Computed values

WVC2 in P-6m2 | GGA-PBEsol | ρ_calc 11.08 g/cm^3 | average nearest-neighbor distance ⟨d_NN⟩ 2.134 Å | unit-cell parameter a 2.862 Å | c-axis lattice parameter 5.469 Å | average of the 6 shortest interatomic distances from the V site 2.122 Å
B2 TaW | GGA-PBEsol | ρ_calc 18.37 g/cm^3 | average nearest-neighbor distance ⟨d_NN⟩ 2.777 Å | mean bond length at the W site for 8-fold coordination 2.777 Å | mean bond length at the Ta site for 8-fold coordination 2.777 Å
TaIr2Al in P4/mmm | GGA-PBEsol | ρ_calc 16.98 g/cm^3 | average nearest-neighbor distance ⟨d_NN⟩ 2.636 Å | unit-cell parameter a 2.882 Å | c-axis lattice parameter 6.974 Å | average of the 14 shortest interatomic distances from the Ir site 2.856 Å
CuAu-ordered GaSb0.5As0.5 in P-4m2 | GGA-PBEsol | ρ_calc 5.458 g/cm^3 | average nearest-neighbor distance ⟨d_NN⟩ 2.523 Å | mean bond length at the Sb site for 4-fold coordination 2.612 Å | mean bond length at the As site for 4-fold coordination 2.493 Å
ordered Ga0.25Al0.75Sb in P3m1 | GGA-PBEsol | ρ_calc 4.543 g/cm^3 | average nearest-neighbor distance ⟨d_NN⟩ 2.661 Å | unit-cell parameter a 4.340 Å | c-axis lattice parameter 14.29 Å | average of the 4 shortest interatomic distances from the Sb site 2.665 Å
K2Te (potassium telluride) in Fm-3m, (001)-plane biaxial strain: +2% | GGA-PBEsol | ρ_calc 2.530 g/cm^3 | average nearest-neighbor distance ⟨d_NN⟩ 3.528 Å | shortest center-to-vertex distance in the Te coordination polyhedron 3.528 Å | maximum distance from Te to its first-shell neighbors 3.528 Å | ε_zz (z normal to the (001) plane) -1.528 %; vs measured: unstrained K2Te (fluorite, Fm-3m): density = 2.51 g/cm³ (X-ray)
ordered Si0.5Ge0.5O2 in Cmmm | GGA-PBEsol | ρ_calc 5.313 g/cm^3 | average nearest-neighbor distance ⟨d_NN⟩ 1.806 Å | unit-cell parameter a 6.053 Å | b 6.120 Å | c-axis lattice parameter 2.779 Å | average of the 6 shortest interatomic distances from the Si site 1.796 Å
BAlNP in Pmm2 | r2SCAN meta-GGA | ρ_calc 3.082 g/cm^3 | average nearest-neighbor distance ⟨d_NN⟩ 1.787 Å | unit-cell parameter a 2.720 Å | b 3.414 Å | c-axis lattice parameter 4.803 Å | average of the 4 shortest interatomic distances from the B site 1.817 Å
zincblende cadmium sulfide in F-43m, (110)-plane biaxial strain: +0.75% | GGA-PBEsol | ρ_calc 4.824 g/cm^3 | average nearest-neighbor distance ⟨d_NN⟩ 2.526 Å | shortest center-to-vertex distance in the S coordination polyhedron 2.526 Å | maximum distance from S to its first-shell neighbors 2.529 Å | ε_zz (z normal to the (110) plane) -0.761 %; vs measured: unstrained CdS (cubic, F-43m): density = 4.82 g/cm³
LiAg in P4/mmm, 1 + 1 superlattice | GGA-PBEsol | ρ_calc 6.371 g/cm^3 | average nearest-neighbor distance ⟨d_NN⟩ 2.690 Å | unit-cell parameter a 3.052 Å | c-axis lattice parameter 3.213 Å | mean bond length at the Li site for 12-fold coordination 2.811 Å | mean bond length at the Ag site for 12-fold coordination 2.811 Å; vs measured: LiAg (CsCl type, Pm-3m): density = 5.99 g/cm³
Al2Ti in Immm | r2SCAN meta-GGA | ρ_calc 3.501 g/cm^3 | average nearest-neighbor distance ⟨d_NN⟩ 2.758 Å | unit-cell parameter a 2.807 Å | b 3.716 Å | c-axis lattice parameter 9.263 Å | average of the 12 shortest interatomic distances from the Ti site 2.856 Å; vs measured: Al2Ti (I41/amd): density = 3.512 g/cm³ (X-ray density)
zincblende zinc telluride, (001)-plane biaxial strain: +1% | GGA-PBEsol | ρ_calc 5.700 g/cm^3 | average nearest-neighbor distance ⟨d_NN⟩ 2.633 Å | shortest center-to-vertex distance in the Te coordination polyhedron 2.633 Å | maximum distance from Te to its first-shell neighbors 2.633 Å; vs measured: unstrained ZnTe (F-43m): density = 5.72 g/cm³
RhCu in P3m1 | GGA-PBEsol | ρ_calc 10.94 g/cm^3 | average nearest-neighbor distance ⟨d_NN⟩ 2.561 Å | unit-cell parameter a 2.632 Å | c-axis lattice parameter 8.425 Å | average of the 12 shortest interatomic distances from the Rh site 2.633 Å
WV2 in Fd-3m | GGA-PBEsol | ρ_calc 11.46 g/cm^3 | average nearest-neighbor distance ⟨d_NN⟩ 2.587 Å | unit-cell parameter a 6.918 Å | average of the 16 shortest interatomic distances from the W site 2.900 Å
Ag in Fm-3m, -1% biaxial strain in the (001) plane | GGA-PBEsol | ρ_calc 10.81 g/cm^3 | average nearest-neighbor distance ⟨d_NN⟩ 2.837 Å | shortest center-to-vertex distance in the Ag coordination polyhedron 2.837 Å | maximum distance from Ag to its first-shell neighbors 2.875 Å | ε_zz (z normal to the (001) plane) 1.589 %; vs measured: unstrained Ag (cubic close-packed, Fm-3m): density = 10.5 g/cm³
K2AuP in Cmcm | GGA-PBEsol | ρ_calc 4.653 g/cm^3 | average nearest-neighbor distance ⟨d_NN⟩ 2.833 Å | unit-cell parameter a 9.729 Å | b 7.358 Å | c-axis lattice parameter 6.105 Å | average of the 2 shortest interatomic distances from the Au site 2.390 Å; vs measured: a = 9.787, b = 7.395, c = 6.168 Å (diffraction, on the paper's own axes)
NbTiMo2 in Cmmm | GGA-PBEsol | ρ_calc 8.723 g/cm^3 | average nearest-neighbor distance ⟨d_NN⟩ 2.692 Å | unit-cell parameter a 3.183 Å | b 4.535 Å | c-axis lattice parameter 8.774 Å | average of the 8 shortest interatomic distances from the Ti site 2.722 Å
cubic gallium phosphide, (001)-plane biaxial strain: +1.2% | GGA-PBEsol | ρ_calc 4.109 g/cm^3 | average nearest-neighbor distance ⟨d_NN⟩ 2.365 Å | shortest center-to-vertex distance in the Ga coordination polyhedron 2.365 Å | maximum distance from Ga to its first-shell neighbors 2.365 Å | ε_zz (z normal to the (001) plane) -1.169 %; vs measured: unstrained GaP (cubic, F-43m): density = 4.138 g/cm³ (300 K)
fcc copper, (001)-plane biaxial strain: -0.8% | GGA-PBEsol | ρ_calc 9.364 g/cm^3 | average nearest-neighbor distance ⟨d_NN⟩ 2.500 Å | shortest center-to-vertex distance in the Cu coordination polyhedron 2.500 Å | maximum distance from Cu to its first-shell neighbors 2.525 Å | ε_zz (z normal to the (001) plane) 1.158 %; vs measured: unstrained Cu (fcc, Fm-3m): density = 8.9 g/cm³ (298 K)
antifluorite rubidium selenide in Fm-3m | GGA-PBEsol | ρ_calc 3.305 g/cm^3 | average nearest-neighbor distance ⟨d_NN⟩ 3.442 Å | unit-cell parameter a 7.949 Å | average of the 4 shortest interatomic distances from the Rb site 3.442 Å; vs measured: density = 3.22 g/cm³, a = 8.019 Å (diffraction)
TiRhIrAl in P4mm | GGA-PBEsol | ρ_calc 10.96 g/cm^3 | average nearest-neighbor distance ⟨d_NN⟩ 2.623 Å | unit-cell parameter a 3.097 Å | c-axis lattice parameter 5.847 Å | average of the 8 shortest interatomic distances from the Ir site 2.640 Å
delafossite LaCuO2 in R-3m | GGA-PBEsol | ρ_calc 5.505 g/cm^3 | average nearest-neighbor distance ⟨d_NN⟩ 1.949 Å | unit-cell parameter a 3.821 Å | c-axis lattice parameter 16.77 Å | average of the 6 shortest interatomic distances from the La site 2.424 Å; vs measured: a = 3.83, c = 17.1 Å (diffraction)
Au4BiPb in F-43m | r2SCAN meta-GGA | ρ_calc 15.36 g/cm^3 | average nearest-neighbor distance ⟨d_NN⟩ 3.007 Å | unit-cell parameter a 8.044 Å | mean bond length at the Pb site for 16-fold coordination 3.372 Å | mean bond length at the Bi site for 16-fold coordination 3.372 Å
wurtzite magnesium telluride in P63mc | GGA-PBEsol | ρ_calc 3.774 g/cm^3 | average nearest-neighbor distance ⟨d_NN⟩ 2.788 Å | unit-cell parameter a 4.562 Å | c-axis lattice parameter 7.414 Å | average of the 4 shortest interatomic distances from the Mg site 2.789 Å; vs measured: density = 3.85 g/cm³ (wurtzite), a = 4.52, c = 7.33 Å (wurtzite)
RuCu2Al in Fm-3m | r2SCAN meta-GGA | ρ_calc 8.366 g/cm^3 | average nearest-neighbor distance ⟨d_NN⟩ 2.543 Å | unit-cell parameter a 5.873 Å | average of the 8 shortest interatomic distances from the Ru site 2.543 Å
L21 ScPd2In | GGA-PBEsol | ρ_calc 9.068 g/cm^3 | average nearest-neighbor distance ⟨d_NN⟩ 2.809 Å | unit-cell parameter a 6.487 Å | average of the 8 shortest interatomic distances from the In site 2.809 Å
Zn3Au in Fm-3m | GGA-PBEsol | ρ_calc 11.12 g/cm^3 | average nearest-neighbor distance ⟨d_NN⟩ 2.671 Å | unit-cell parameter a 6.169 Å | average of the 8 shortest interatomic distances from the Zn site 2.671 Å
ScAl2N3 in P-3m1 | GGA-PBEsol | ρ_calc 4.208 g/cm^3 | average nearest-neighbor distance ⟨d_NN⟩ 2.079 Å | unit-cell parameter a 2.976 Å | c-axis lattice parameter 7.252 Å | average of the 6 shortest interatomic distances from the Sc site 2.173 Å
LiIn2Ge in Fm-3m | r2SCAN meta-GGA | ρ_calc 5.850 g/cm^3 | average nearest-neighbor distance ⟨d_NN⟩ 3.055 Å | unit-cell parameter a 7.054 Å | average of the 8 shortest interatomic distances from the In site 3.055 Å
rocksalt barium selenide, (001)-plane biaxial strain: +1.5% | GGA-PBEsol | ρ_calc 4.966 g/cm^3 | average nearest-neighbor distance ⟨d_NN⟩ 3.265 Å | shortest center-to-vertex distance in the Se coordination polyhedron 3.265 Å | maximum distance from Se to its first-shell neighbors 3.328 Å | ε_zz (z normal to the (001) plane) -0.414 %; vs measured: unstrained BaSe (B1, Fm-3m): density = 5.02 g/cm³
RbLiO in P4/nmm | GGA-PBEsol (remark: doubtful) | ρ_calc 3.705 g/cm^3 | c-axis lattice parameter 7.861 Å
ordered Cs0.5K0.5H in P4/mmm | GGA-PBEsol | ρ_calc 2.661 g/cm^3 | average nearest-neighbor distance ⟨d_NN⟩ 2.999 Å | mean bond length at the K site for 6-fold coordination 3.006 Å | mean bond length at the Cs site for 6-fold coordination 3.006 Å